{"formula": "NbN", "sg": "Fm-3m", "xc": "DFT (LDA)", "density of states within about 0.2 eV of the Fermi level [states/eV per atom]": 0.477, "mean Fermi velocity [10⁵ m/s]": 8.477}
{"formula": "WSiC2", "sg": "P3m1", "case": "under biaxial strain of +0.75% in the (0001) plane", "xc": "LDA (VWN)", "density of states within about 0.2 eV of the Fermi level [states/eV per atom]": 0.259, "mean Fermi velocity [10⁵ m/s]": 4.634}
{"formula": "Sr2CuWO6", "sg": "Fm-3m", "xc": "SCAN", "density of states within about 0.2 eV of the Fermi level [states/eV per atom]": 0.196, "spin polarisation near the Fermi level [%]": -100, "largest spin moment on one atom [μB]": 0.682, "observed": "Sr2CuWO6 (I4/m): ordered moment = 0.57 μB (for Cu, 3 K, high-flux neutron powder diffraction)"}
{"formula": "NbRu intermetallic", "sg": "Cmmm", "xc": "SCAN", "density of states within about 0.2 eV of the Fermi level [states/eV per atom]": 1.134, "mean Fermi velocity [10⁵ m/s]": 4.748}
{"formula": "C15 CaIr2", "sg": "Fd-3m", "xc": "DFT-PBE", "density of states within about 0.2 eV of the Fermi level [states/eV per atom]": 0.998}
{"formula": "Zr2Ti3N5", "sg": "I4/mmm", "case": "-0.75% biaxial strain in the (001) plane", "xc": "DFT-PBE", "density of states within about 0.2 eV of the Fermi level [states/eV per atom]": 0.420, "energy relative to the unstrained cell [meV/atom]": 2.187, "mean in-plane stress, positive in tension [GPa]": -4.657}
{"formula": "Al2Rh intermetallic", "sg": "P4/mmm", "case": "lattice parameters set to Al2Cu values", "xc": "SCAN", "density of states within about 0.2 eV of the Fermi level [states/eV per atom]": 0.392, "mean Fermi velocity [10⁵ m/s]": 7.884}
{"formula": "cobalt platinum nickel silicide Co2PtNiSi4", "sg": "Pm", "case": "-2.4% axial strain in the [010] direction", "xc": "DFT-r2SCAN", "density of states within about 0.2 eV of the Fermi level [states/eV per atom]": 0.260, "energy relative to the unstrained cell [meV/atom]": 2.873, "uniaxial stress, positive in tension [GPa]": -2.475}
{"formula": "TaSiC2", "sg": "P3m1", "xc": "DFT-PBEsol", "density of states within about 0.2 eV of the Fermi level [states/eV per atom]": 0.220}
{"formula": "FeCo2Pt", "sg": "Pmmm", "xc": "DFT-r2SCAN", "density of states within about 0.2 eV of the Fermi level [states/eV per atom]": 0.821, "mean Fermi velocity [10⁵ m/s]": 3.342, "spin polarisation near the Fermi level [%]": -66.67, "largest spin moment on one atom [μB]": 2.907}
{"formula": "NbSe2 (niobium(IV) selenide)", "sg": "R-3m", "xc": "r2SCAN+rVV10", "density of states within about 0.2 eV of the Fermi level [states/eV per atom]": 0.561, "mean Fermi velocity [10⁵ m/s]": 4.953}
{"formula": "NiVAs2", "sg": "Pmn21", "xc": "DFT-PBE", "density of states within about 0.2 eV of the Fermi level [states/eV per atom]": 0.612, "spin polarisation near the Fermi level [%]": -35.70, "largest spin moment on one atom [μB]": 0.710}
{"formula": "hafnium molybdenum nitride HfMo3N4", "sg": "P-3m1", "case": "under biaxial strain of -4.5% in the (0001) plane", "xc": "DFT-r2SCAN", "density of states within about 0.2 eV of the Fermi level [states/eV per atom]": 0.329, "energy relative to the unstrained cell [meV/atom]": 88.12, "mean in-plane stress, positive in tension [GPa]": -33.06}
{"formula": "molybdenum iron boride MoFeB2", "sg": "Pmc2_1", "case": "lattice parameters set to CrFeB2 values", "xc": "DFT-PBE", "density of states within about 0.2 eV of the Fermi level [states/eV per atom]": 0.554, "spin polarisation near the Fermi level [%]": -37.14, "largest spin moment on one atom [μB]": 1.247}
{"formula": "TiTaRu2 intermetallic", "sg": "Fm-3m", "xc": "revPBE", "remark": "doubtful", "density of states within about 0.2 eV of the Fermi level [states/eV per atom]": 0.891}
{"formula": "gamma′-TiCo3", "xc": "DFT-PBE", "density of states within about 0.2 eV of the Fermi level [states/eV per atom]": 1.090, "mean Fermi velocity [10⁵ m/s]": 2.467, "spin polarisation near the Fermi level [%]": -73.83, "largest spin moment on one atom [μB]": 1.125}
{"formula": "B20 MnSi", "sg": "P213", "xc": "DFT (LDA)", "density of states within about 0.2 eV of the Fermi level [states/eV per atom]": 0.849, "spin polarisation near the Fermi level [%]": -22.54, "largest spin moment on one atom [μB]": 0.785, "observed": "ordered moment = 0.4 μB (B20, for Mn, approximate, low-temperature helical phase)"}
{"formula": "niobium tin selenide NbSnSe4", "case": "2D form", "xc": "DFT-PBE", "remark": "doubtful", "density of states within about 0.2 eV of the Fermi level [states/eV per atom]": 0.442}
{"formula": "orthorhombic NiGe", "sg": "Pnma", "case": "+1.6% uniaxial strain along [100]", "xc": "DFT (LDA)", "density of states within about 0.2 eV of the Fermi level [states/eV per atom]": 0.306}
{"formula": "Ru (elemental ruthenium)", "case": "under biaxial strain of +2.25% in the (0001) plane", "xc": "rev-vdW-DF2", "density of states within about 0.2 eV of the Fermi level [states/eV per atom]": 0.823, "mean Fermi velocity [10⁵ m/s]": 6.576, "energy relative to the unstrained cell [meV/atom]": 26.30, "mean in-plane stress, positive in tension [GPa]": 12.99}
{"formula": "cobalt nickel silicide Co2NiSi6", "sg": "P-3m1", "case": "under biaxial strain of +2.4% in the (11-20) plane", "xc": "DFT-PBEsol", "density of states within about 0.2 eV of the Fermi level [states/eV per atom]": 0.253}
{"formula": "TaN", "sg": "P63/mmc", "case": "on the lattice of MoN", "xc": "RPBE", "density of states within about 0.2 eV of the Fermi level [states/eV per atom]": 0.284}
{"formula": "WTaS3Te", "sg": "P3m1", "xc": "DFT (LDA)", "density of states within about 0.2 eV of the Fermi level [states/eV per atom]": 0.530}
{"formula": "Cd3B2Sn3C2", "sg": "P-6m2", "xc": "DFT (LDA)", "density of states within about 0.2 eV of the Fermi level [states/eV per atom]": 0.258}
{"formula": "GeBiAsTe4", "sg": "I-4m2", "case": "lattice parameters set to GeBiSbTe4 values", "xc": "DFT-PBEsol", "remark": "doubtful", "density of states within about 0.2 eV of the Fermi level [states/eV per atom]": 0.361}
{"formula": "MoCo4Ni3 intermetallic", "sg": "P-4m2", "xc": "SCAN", "density of states within about 0.2 eV of the Fermi level [states/eV per atom]": 0.763, "spin polarisation near the Fermi level [%]": -20.66, "largest spin moment on one atom [μB]": 2.065}
{"formula": "molybdenum rhenium sulfide MoReS4", "case": "2D form, uniaxial strain of +0.5% parallel to the shortest primitive vector", "xc": "DFT-PBE", "density of states within about 0.2 eV of the Fermi level [states/eV per atom]": 0.512}
{"formula": "RuCoAl2 intermetallic", "sg": "P4/mmm", "xc": "DFT-r2SCAN", "density of states within about 0.2 eV of the Fermi level [states/eV per atom]": 0.434, "mean Fermi velocity [10⁵ m/s]": 5.343}
{"formula": "WNbS4", "sg": "P-6m2", "case": "+1% biaxial strain in the (0001) plane, other dimensions held", "xc": "PBE+D3(BJ)", "density of states within about 0.2 eV of the Fermi level [states/eV per atom]": 0.433, "energy relative to the unstrained cell [meV/atom]": 2.718, "mean in-plane stress, positive in tension [GPa]": 2.644}
{"formula": "Ba2MnVO6", "sg": "Pmm2", "case": "+1.5% biaxial strain in the (001) plane", "xc": "DFT-PBEsol", "density of states within about 0.2 eV of the Fermi level [states/eV per atom]": 0.199, "spin polarisation near the Fermi level [%]": 22.42, "largest spin moment on one atom [μB]": 2.933, "mean in-plane stress, positive in tension [GPa]": 3.563}
{"formula": "ordered Hf0.75Zr0.25C", "sg": "Pm-3m", "case": "lattice parameters set to Hf3TaC4 values", "xc": "DFT-PBEsol", "density of states within about 0.2 eV of the Fermi level [states/eV per atom]": 0.127, "shear modulus (Hill average) [GPa]": 205.4, "Young's modulus (Hill average) [GPa]": 500.3, "elastic constant C11 [GPa]": 635.8, "elastic constant C12 [GPa]": 125.0, "elastic constant C44 [GPa]": 177.5}
{"formula": "Co2PtNi intermetallic", "sg": "Pmmm", "xc": "DFT-PBE", "density of states within about 0.2 eV of the Fermi level [states/eV per atom]": 1.067, "mean Fermi velocity [10⁵ m/s]": 3.001, "spin polarisation near the Fermi level [%]": -70.17, "largest spin moment on one atom [μB]": 1.767}